DFT results

At the PBE level, SmCrO4 (I41/amd) shows a volume of 14.2 Å³ per atom. In experiments on SmCrO4 (I41/amd), the volume is 13.92 Å³/atom (diffraction).

At the HSE06 level, Br1 Lu1 O4 Y2 (P4/mmm) shows a formation energy of -3.31 eV per atom.